Simulation summary

crystal & symmetry & system & theory & average volume per atom [Å^3/atom] & experiment \\
\hline
trigonal Ti$_3$CoPt$_2$Si$_3$ & No. 156 & ε$_{biax}$ = +1% in the (0001) plane & DFT (PBEsol) & 16.2 & - \\
tetragonal SnCd$_4$SeTe$_4$ & No. 139 & - & r2SCAN meta-GGA & 27.9 & - \\
trigonal InAlPAs & No. 156 & uniaxially strained by +3% along [1$\bar{1}$00] & GFN1-xTB (tight binding) & 23.8 & - \\
orthorhombic Co$_6$CuAg & No. 25 & under 2.5 GPa pressure & r2SCAN meta-GGA & 11.6 & - \\
tetragonal MgHgGe$_2$P$_4$ & No. 82 & - & r2SCAN meta-GGA & 22.1 & - \\
monoclinic ordered InP$_{0.5}$As$_{0.5}$ & No. 6 & ε$_{biax}$ = +2.4% in the (001) plane & r2SCAN meta-GGA & 28.0 & - \\
AlB2-type chromium diboride & No. 191 & ε$_{biax}$ = +1% in the (0001) plane & MACE-MPA-0 (machine-learned potential) & 7.6 & unstrained CrB2 (P6/mmm): volume 7.82 Å³/atom (diffraction) \\
monoclinic HgMg$_2$Zn$_2$SeTe$_4$ & No. 8 & - & r2SCAN meta-GGA & 30.6 & - \\